formula & symmetry & method & remark & volume [Å³/atom] & experimental value \\
\hline
Mg$_2$ZnSSe$_2$ & Cmc2$_1$ & r2SCAN & - & 23.9 & - \\
Heusler NdCu2In & - & PET-OMat-S (machine-learned potential) & - & 19.3 & volume 19.19 Å³/atom (diffraction) \\
ordered Ga$_{0.8}$Al$_{0.2}$Sb & I$\bar{4}$ & PET-OMAD-S (machine-learned potential) & - & 28.6 & - \\
Cs2AgBiI4Br2 & I4/mmm & PBEsol & - & 40.0 & - \\
HgMg2CdTe4 & Cm & r2SCAN & - & 34.5 & - \\
Na$_2$TlNbO$_4$ & I$\bar{4}$2m & MACE-MPA-0 (machine-learned potential) & doubtful: it relaxed to a cell whose proportions differ from the given one's by over 8% & 18.0 & - \\
Hf$_4$SnS$_{10}$ & C2/m & HSE06+D3 & - & 23.0 & - \\
ordered Ba$_{0.5}$Sr$_{0.5}$CdHg & Imm2 & PET-OMAD-S (machine-learned potential) & - & 27.5 & - \\
Sc$_6$IrAg$_5$ & Cmmm & PET-OMAD-S (machine-learned potential) & - & 18.7 & - \\
Ra$_2$GeO$_4$ & I4/mmm & PET-MAD-S 1.6 (machine-learned potential) & - & 16.0 & - \\
Ru$_3$Ni$_3$GeSi$_2$ & P$\bar{6}$2m & PET-OMat-S (machine-learned potential) & - & 12.4 & - \\
RbKCaH$_4$ & I4mm & PET-OMAD-S (machine-learned potential) & - & 19.8 & - \\
MnO & P-62m & SOGGA11 & - & 12.0 & MnO (Fm-3m): volume 10.97 Å³/atom (diffraction) \\
ordered Cd$_{0.5}$Zn$_{0.5}$SiAs$_2$ & I$\bar{4}$ & PET-OMat-S (machine-learned potential) & - & 23.5 & - \\
MgCoGa$_2$ & P2$_1$/c & SevenNet-l3i5 (machine-learned potential) & - & 15.4 & - \\
HfZrIr2Sb2 & P-42m & LDA & - & 20.9 & - \\
Ag4Cu & Cmcm & r2SCAN & - & 16.2 & - \\
ordered Mg$_{0.4}$Cd$_{0.6}$O & Imm2 & PBEsol & - & 14.3 & - \\
HgGeSe & Pmn21 & r2SCAN & doubtful: it relaxed to a cell whose proportions differ from the given one's by over 8% & 27.8 & - \\
Sc6CuTeSe & P-6 & HISS & - & 21.0 & - \\
Ag$_4$Al$_5$ & P$\bar{1}$ & r2SCAN & - & 16.4 & - \\
NiSbO$_4$ & I4$_1$md & PBEsol & - & 10.5 & - \\
HfNb$_2$Sn & P2$_1$/m & PET-OMAD-S (machine-learned potential) & doubtful & 19.7 & - \\
KAuCdS$_2$ & P2/c & vdW-DF-C09 & - & 24.8 & - \\